DFT results

At the PBEsol level, rhombohedral RbBa$_{2}$TlI$_{6}$ in R3 shows a bulk modulus of 13 GPa.

At the HSE06 level, orthorhombic Ti$_{3}$TaNb$_{2}$W$_{3}$Al$_{3}$ in Imm2 shows a bulk modulus of 191 GPa.

According to PET-MAD-S 1.6+D3(BJ) (machine-learned potential), rhombohedral Te$_{2}$As$_{2}$S in R-3m has a bulk modulus of 32 GPa.

At the PET-OMat-S+D3(BJ) (machine-learned potential) level, monoclinic In$_{2}$Al$_{2}$SSe$_{3}$ in Cm shows a bulk modulus of 27 GPa.

According to PBEsol, triclinic TiAgBr$_{6}$ in P-1 has a bulk modulus of 12 GPa.

According to HSE06, hexagonal YMgB$_{4}$ in P6/mmm (superlattice period 1 + 1) has a bulk modulus of 155 GPa.

According to HSE06, cubic La$_{3}$CoSn in Pm-3m has a bulk modulus of 53 GPa.

According to PET-MAD-S 1.6 (machine-learned potential), tetragonal MgAg$_{2}$GeO$_{4}$ in I-4 (remark: doubtful: the cell is unstable against strain in DFT) has a bulk modulus of 101 GPa.

At the GFN1-xTB (tight binding) level, CaPd7 in Fm-3m shows a bulk modulus of 140 GPa.

At the PET-OMat-S (machine-learned potential) level, trigonal CuAsS in P-3m1 shows a bulk modulus of 69 GPa.

According to PBEsol, orthorhombic Hf$_{3}$TiCN$_{3}$ in Pmm2 has a bulk modulus of 272 GPa.

According to MACE-MPA-0 (machine-learned potential), hexagonal BaAu$_{3}$Ga$_{2}$ in P6/mmm has a bulk modulus of 65 GPa.

According to PBEsol, tetragonal Na$_{2}$AlGaTe$_{4}$ in I-42m has a bulk modulus of 26 GPa.

According to HSE06, monoclinic BaPbCu$_{4}$O$_{6}$ in C2/m has a bulk modulus of 99 GPa.

According to r2SCAN, rhombohedral ordered SrS$_{0.5}$Se$_{0.5}$ in R-3m has a bulk modulus of 48 GPa.

At the PBEsol level, orthorhombic TaNb$_{2}$Ti$_{2}$Mo in Cmmm shows a bulk modulus of 169 GPa.

At the r2SCAN level, tetragonal LaAgGa$_{2}$Al in I-4m2 shows a bulk modulus of 84 GPa.

At the PET-OMat-S (machine-learned potential) level, trigonal ZrTiRuN$_{3}$ in P312 shows a bulk modulus of 250 GPa.

At the HISS level, AuRhS2 in R-3m shows a bulk modulus of 122 GPa.

At the B3LYP level, orthorhombic FeRuGa$_{6}$ in Pmn2$_{1}$ shows a bulk modulus of 102 GPa.

At the PET-MAD-S 1.6 (machine-learned potential) level, orthorhombic CdHgSTe in Pmm2 shows a bulk modulus of 47 GPa.

According to PET-MAD-S 1.6 (machine-learned potential), Ag2AlAsS4 in P1 has a bulk modulus of 40 GPa.

When Ti3AlC (Pm-3m) is measured, the bulk modulus is 140.4 GPa (powder). At the PBEsol level, Ti3AlC in Pm-3m shows a bulk modulus of 163 GPa.

At the GFN1-xTB (tight binding) level, tetragonal Ti$_{3}$TaCN$_{3}$ in P4/mmm shows a bulk modulus of 261 GPa.